DFT results

Compound	Symmetry	System	experiment	Method	Result
ordered LiTaSe₀.₅S₁.₅	P3m1, no. 156	-	-	r²SCAN	frequency of the lowest Γ-point optical mode (negative values denote imaginary frequencies) 44.43 1/cm; ⟨ε_∞⟩ 11.17; directionally averaged long-wavelength refractive index 3.342
zinc-blende ZnSe	F-43m	+1.5% uniaxial strain along [001]	-	r²SCAN	E(ε) − E(0) 0.828 meV atom⁻¹; uniaxial stress (+ tensile, − compressive) 0.793 GPa
AgAu₃	I4/mmm, no. 139	-	-	vdW-DF3-opt2	cell volume per atom 17.3 Å^3/atom
SnZrI5Cl	P1	-	-	PET-OMAD-S (machine-learned potential)	bulk modulus B_0 13 GPa
Ba4Zr3PbO12	Im-3m	-1.6% uniaxial strain along [111]	-	r2SCANh	calculated bandgap energy 3.83 eV
ordered Ba₀.₅Sr₀.₅BrI	Imma, no. 74	-	-	GGA-PBEsol	⟨ε_∞⟩ 4.244; directionally averaged long-wavelength refractive index 2.060
InZnTi₄C₂	P-6m2, no. 187	-	-	MACE-MPA-0 (machine-learned potential)	frequency of the lowest Γ-point optical mode (negative values denote imaginary frequencies) 68.68 1/cm
CdPtSc	I4mm, no. 107	same cell size and shape as ScPtAu	-	SCAN	mean density of states in a window of roughly ±0.2 eV centred on E_F 0.275 states/eV per atom; avg. Fermi velocity v_F 6.208 10⁵ m/s
Mg3NiSc4	Im-3m	-	-	PET-OMAD-S (machine-learned potential)	cell volume per atom 20.2 Å^3/atom
InCaCl₃	Cmcm, no. 63	-	-	GW (G0W0 from r2SCAN)	calculated minimum direct band gap 5.689 eV
3R-tungsten(IV) selenide	R3m, no. 160	biaxial ε_∥ = -0.5%, (0001) plane	unstrained WSe2 (P63/mmc): volume = 20.15 Å³/atom (diffraction)	vdW-DF2	cell volume per atom 23.3 Å^3/atom
SrIn₂S₄ (strontium thioindate)	I422, no. 97	-	-	HSE06	calculated bandgap energy 3.24 eV